DFT results

| Formula | Symmetry | Theory | Remark | Result | expt. |
|---|---|---|---|---|---|
| Li2LaIO6 | R-3 | r²SCAN | - | nearest neighbours (I–O) 1.88 Å; nearest neighbours (Li–O) 1.96 Å; nearest neighbours (La–O) 2.43 Å | - |
| Ba2NdWO6 | #12 | r2SCAN+U | 4f levels left out | theoretical band gap 1.02 eV | - |
| LiMnInCl6 | #102 | r2SCAN+U | - | band centre from the valence band top (filled shells, Cl 3p) -1.98 eV | - |
| Y2Ru5Ga9 | #139 | r²SCAN | - | states at the Fermi level per eV per atom of its element (Y 4d) 0.16; states at the Fermi level per eV per atom of its element (Ru 4d) 0.35; states at the Fermi level per eV per atom of its element (Ga 4s) 0.007; states at the Fermi level per eV per atom of its element (Ga 4p) 0.074 | - |
| Ba(AsF6)2 | #1 | r2SCAN+rVV10 | - | elastic constant (C11) 36.1 GPa; elastic constant (C12) 15.5 GPa; elastic constant (C13) 10.7 GPa; elastic constant (C22) 41.0 GPa; elastic constant (C23) 8.6 GPa; elastic constant (C33) 32.2 GPa | - |
| InTe-I | - | r2SCAN+rVV10 | - | bulk modulus 25 GPa | bulk modulus = 28.7 GPa (high-pressure diffraction) |
| Sr2AgZn | #11 | r²SCAN | - | field gradient Vzz (Ag) -5.59 ×10²¹ V/m²; field gradient's asymmetry (Ag) 0.78; field gradient Vzz (Zn) 2.94 ×10²¹ V/m²; field gradient's asymmetry (Zn) 0.55; quadrupole coupling size (Zn) 8.68 MHz; highest NQR line (Zn) 2.47 MHz | - |
| Ba2Bi3Sb2 | #12 | r2SCAN+rVV10 | - | mean Bader charge (Ba) 1.29 e; mean Bader charge (Bi) -0.37 e; mean Bader charge (Sb) -0.74 e | - |
| Na2AlVF7 | #74 | r2SCAN+U | - | theoretical band gap 2.54 eV | - |
| PuZrH4 | #123 | r²SCAN | - | net magnetic moment 0.00 μB per atom | - |
| LiCu5Br12 | C2/m | r2SCAN+rVV10 | - | volume 25.0 Å³ per atom | - |
| FePtSnO6 | #102 | HSE06 | - | theoretical least direct gap 0.94 eV | - |